DFT results

Experiment gives YNbO4 (C2/c) at ambient pressure a volume of 12.22 Å³/atom (diffraction). At the PET-OMAD-S (machine-learned potential) level, YNbO4 (P2/c) (at 2.5 GPa) shows an atomic volume of 11.8 Å3/atom.